Calculated properties

When LaGd2Pb9 (space group P-3m1) is calculated with HSE06, the calculated band gap is 0.0 eV. We ran r²SCAN on SrLaAgS₃ (space group C2/m) and found that its calculated band gap is 1.4 eV. When CaMg₃As₂N₆ (space group P1) is calculated with HSE06, the calculated band gap is 3.9 eV. When CdMg₂O₃ (space group P3m1) is calculated with ωB97X, the calculated band gap is 7.4 eV. When cesium hexafluorotitanate (Cs₂TiF₆) (space group P3̄m1) is calculated with DD-r2SCANH, the calculated band gap is 10.1 eV. When Ga₂AlSb₂As (space group Imm2) is calculated with GW (G0W0 from HSE06), the calculated band gap is 1.5 eV. We ran HSE06 on AgPt₂Ga (space group I4/mmm) (at the lattice parameters of MgPt₂Ga) and found that its calculated band gap is 0.0 eV. We ran HSE06 on BaIr₂O₆ (space group P3̄1m) and found that its calculated band gap is 0.0 eV. When LuPd2Si2 (I4/mmm) is measured, the band gap is 0 eV (a metal, no gap). When LuPd₂Si₂ (space group I4/mmm) is calculated with HSE06, the calculated band gap is 0.0 eV. We ran HSE06 on Cd₄ZnS₄Se (space group R3m) (+1.2% biaxial strain parallel to (0001)) and found that its calculated band gap is 2.1 eV. We ran PBE0 on NaICl₂ (space group C2/c) (-1% biaxial strain parallel to (001)) and found that its calculated band gap is 3.6 eV. When ZnCdSe2 (alloy, F-43m) is measured, the band gap is 2.1 eV (experimental value quoted from Adachi's 2009 compilation). We ran r²SCAN on ZnCdSe₂ (space group P4̄m2) and found that its calculated band gap is 1.3 eV.